DFT results

At the DFT (PBEsol) level, Si substituting for Ga in InGaS2 (I4/mcm) (1 in 8) shows a substitution energy of 0.34 eV.
According to DFT-LDA, the point defect Ge(Si) (site 1 of 3) in rhombohedral cobalt molybdenum silicide (Co2MoSi3) (R3m) (site fraction 1/12) (remark: doubtful: it includes the strain energy of another functional's geometry) has a substitution energy of 0.57 eV.
According to r2SCAN-L, Be substituting for Si in beta-Si3N4 (P63/m) (1 in 18) (remark: doubtful: the moment doesn't fit the electron count, so bands are partly filled on this k-mesh) has a net spin moment of the cell of 1.77 μB and a largest spin moment on one atom of 0.455 μB.
At the MS2 level, the neutral point defect Li(i) in hexagonal Ge2Bi2Te5 (periodic cell with 36 atoms) shows a calculated gap between filled and empty levels of 0.000 eV.
At the DFT (PBEsol) level, tetragonal intermetallic Sc5Co4Sn (P4/mmm) (remark: doubtful) shows a net moment of 0.04 μB/atom.
Experiment gives SiSe2 (phase not stated) a density of 3.665 g/cm³. According to HSE06+D3, tetragonal silicon diselenide (P-4m2) has a lattice constant a of 3.549 Å, a lattice constant c of 6.097 Å, a density of 4.022 g/cm³, a mean distance to the nearest neighbour of 2.292 Å and a mean spacing of the layers of 6.097 Å.
Experimentally, CaMoO4 (I41/a) has a band gap of 4.76 eV (single crystal, optical absorption edge). At the HISS level, monoclinic calcium molybdate (C2/c) shows a calculated widest gap near the Fermi level of 5.896 eV and a calculated gap between filled and empty levels of 5.896 eV.
At the HSE06 hybrid DFT level, the neutral point defect Va(Pt) (site 1 of 3) in tetragonal intermetallic Sr2CaPt4Ga3 (P-4m2) (periodic cell with 30 atoms) shows a density of states within about 0.4 eV of the Fermi level of 0.396 states/eV per atom.
At the r2SCAN meta-GGA level, S substituting for N (4-fold site) in Li3H3N2 (Pm) (1 in 8) shows a largest spin moment on one atom of 0.070 μB.
At the HSE06 hybrid DFT level, the tetragonal intermetallic TiRh2Al (1 0 0) surface (I4/mmm) (4.1 Å slab) shows a calculated band gap of 0.00 eV.
At the PBEsol+D3(BJ) level, a (11-20) slab of trigonal cesium potassium cadmium antimonide (CsKCd2Sb2) (P-3m1) (4.8 Å slab) shows a calculated band gap of 0.75 eV.
According to HSE06 hybrid DFT, a neutral Sc vacancy (site 3 of 5) in Sc12GaAl3 (P4/mmm) (32-atom cell, from the pure elements) (remark: doubtful: it includes the strain energy of another functional's geometry) has a defect formation energy of 1.23 eV.
At the HISS level, a (001)-cut slab of intermetallic LaPtGa2 (thickness ≈ 9 Å, indices referred to the ordered cell, Sn substituted for the outermost Ga) shows a calculated band gap of 0.00 eV.
According to HSEsol, a neutral Se vacancy (site 2 of 2) in Pb5S2Se2Te (Cm) (30-atom cell) has a calculated widest gap near the Fermi level of 0.814 eV and a calculated gap between filled and empty levels of 0.814 eV.
According to vdW-DF-C09, AuIn2 (Fm-3m) has a density of states within about 0.4 eV of the Fermi level of 0.322 states/eV per atom.
At the HSE06 hybrid DFT level, a 2D sheet of titanium molybdenum selenide (TiMoSe4) shows a density of states within about 0.4 eV of the Fermi level of 0.376 states/eV per atom.
According to MACE-MPA-0 (machine-learned potential), orthorhombic intermetallic Rh2Ir3Pt3 (C222) has a volume of 14.7 Å³/atom.
At the r2SCAN+rVV10 level, the tetragonal intermetallic Zr4NiBi2 (1 0 1) surface (I4/mcm) (11.5 Å slab) shows a density of states within about 0.2 eV of the Fermi level of 0.884 states/eV per atom.
According to HSE06 hybrid DFT, the point defect Sn(Ir) in rhombohedral calcium iridium oxide (Ca4IrO6) (R-3c) (site fraction 1/4) has a calculated widest gap near the Fermi level of 2.559 eV, a calculated gap between filled and empty levels of 1.169 eV, a net spin moment of the cell of 3 μB and a largest spin moment on one atom of 0.696 μB.
At the HSE06 hybrid DFT level, monoclinic Rb3RhCl5F (Cm) shows a volume of 33.7 Å³/atom.
According to HISS, the neutral point defect Va(Au) (site 3 of 3) in tetragonal intermetallic La2Au4InGa3 (P-4m2) (periodic cell with 30 atoms) has a density of states within about 0.4 eV of the Fermi level of 0.432 states/eV per atom.
Experiment gives undoped ZrV2O7 (Pa-3) an optical gap of 2.05 eV (ceramic, 298 K, UV-vis absorption). At the MS0 level, Lu substituting for Zr in ZrV2O7 (Pa-3) (1 in 4) shows a calculated widest gap near the Fermi level of 2.966 eV and a calculated gap between filled and empty levels of 0.000 eV.
At the optPBE-vdW level, the neutral point defect N(i) in tetragonal intermetallic W2Ir3Zn (P4/mmm) (periodic cell with 24 atoms) shows a density of states within about 0.4 eV of the Fermi level of 0.466 states/eV per atom.
At the DFT (PBEsol) level, monoclinic Ba4AsSe2 (P21/m) shows a density of states within about 0.4 eV of the Fermi level of 0.554 states/eV per atom.